Computed values

Compound	Symmetry	Case	Method	Remark	Calculated smallest direct gap [eV]	experiment
K5Ca2Bi3	I4/mmm, No. 139	(100)-oriented surface, d_slab = 11.3 Å	GGA-PBE	doubtful: the gap is so narrow that the bands may be crossed or inverted	0.042	-
half-Heusler ScNiSb	F-43m, No. 216	(110)-oriented surface, d_slab = 19.2 Å	r²SCAN	-	0.323	-
AgLiCl2	R-3m, No. 166	(10-10)-oriented surface, d_slab = 5.4 Å	LDA	-	2.216	-
ZnSnAsP	Cc	(010) surface, 8.1 Å film	LDA	-	0.908	-
magnesium oxide	Fm-3m, No. 225	(110)-oriented surface, d_slab = 16.4 Å	PBE+D3(BJ)	-	2.121	bulk MgO (Fm-3m): band gap 7.77 eV (reflectance)
BiSbSeTe2	P21/m, No. 11	2D sheet, 1L	r2SCAN+rVV10	-	1.256	-
MgLa2TiO6	P21/c, No. 14	(010)-oriented surface, d_slab = 11.1 Å	GGA-PBE	-	3.060	-
SnGeS3	P21/c	sheet, 2 layers	HSE	-	2.347	bulk SnGeS3 (P21/c): band gap 2.23 eV
In4AlAs5	R3m, No. 160	(11-20)-oriented surface, d_slab = 8.5 Å	PBEsol+D3(BJ)	-	1.144	-
KMgAs	P4/nmm	(100) surface, 6.9 Å film	HSE06@PBE	-	1.336	-
SiGe3	Imm2	(010) surface, 19.6 Å film, hydrogen-capped	HSE	-	0.902	-
ScIn2Al3N6	P31m, No. 157	(10-10)-oriented surface, d_slab = 14.8 Å	GGA-PBEsol	-	1.708	-
Ga3Al2P5	R3m	-	HSE	-	2.661	-
skippenite (Bi2Se2Te)	-	2D sheet, 3L	HSE06@PBE	-	1.065	bulk Bi2Se2Te (alloy, R-3m): band gap 0.25 eV (ARPES at 10-80 K)
PbSn2SSe2	P-3m1	(10-10) surface, 10.9 Å film	HSE	doubtful: the step to a band edge, which was taken from another method's bands, may not hold here	0.651	-
gallium nitride	-	(10-10)-oriented film, thickness of about 11 Å, with substitution of the outermost Ga by In	GGA-PBEsol	-	0.423	-
GaAlPSb	P3m1, No. 156	(11-20)-oriented surface, d_slab = 8.3 Å	HSE	-	1.869	-
Sn2PtS2Se4	Cm, No. 8	-	HSE06@PBE	-	1.476	-
4H-silicon carbide	P63mc, No. 186	(10-10)-oriented surface, H-terminated 10.7 Å slab	PBE0@PBE	-	4.228	bulk SiC (cubic, F-43m): smallest direct gap 6.0 eV (300 K)
FeAsS	P21/c	(010) surface, 11.2 Å film	GGA-PBE	doubtful: the gap is so narrow that the bands may be crossed or inverted	0.332	bulk FeAsS (P21/c): band gap 0.78 eV
Mg2SnSiN4	I-4	-	HSE06+D3(BJ)	-	3.569	-
boron nitride	P-6m2, No. 187	2D sheet, 2L	vdW-DF-cx	-	4.483	BN (hexagonal (layered), P63/mmc): smallest direct gap 6.42 eV (film, 300 K, photocurrent excitation spectroscopy)
GeSi3	P3m1	(11-20) surface, 3.9 Å film, hydrogen-capped	PBE0@PBE	-	4.592	-
ZB gallium arsenide	-	(110)-oriented surface, d_slab = 8.1 Å	HSE06@PBE	-	1.701	bulk GaAs (zincblende, F-43m): band gap 1.42 eV (297 K, earlier measurement quoted from literature)
Ga3In2Sb5	R3m, No. 160	(11-20)-oriented surface, d_slab = 4.4 Å	LDA	-	1.357	bulk Ga0.6In0.4Sb (alloy, F-43m): band gap 0.4 eV (polycrystal, 300 K, electrical and optical)
HfSnO4	P21/c	-	PBE0@PBE	-	5.144	-
GeBi2Te4	R-3m	sheet, 1 layer	LDA	-	1.068	bulk GeBi2Te4 (R-3m): band gap 0.18 eV
Al2AsSb	P-4m2, No. 115	-	HSEsol	-	1.788	-
In2GaAs3	P3m1, No. 156	(11-20)-oriented surface, d_slab = 4.2 Å	LDA	-	1.700	-
Pb2SnSSe2	P3m1, No. 156	(11-20)-oriented surface, d_slab = 8.6 Å	HSE	-	1.720	-
Li2BiNbO6	R-3, No. 148	-	HSE06@PBE	-	2.984	-
PtPdSe2S2	P21/c, No. 14	(001)-oriented surface, d_slab = 11.2 Å	GGA-PBEsol	-	0.253	-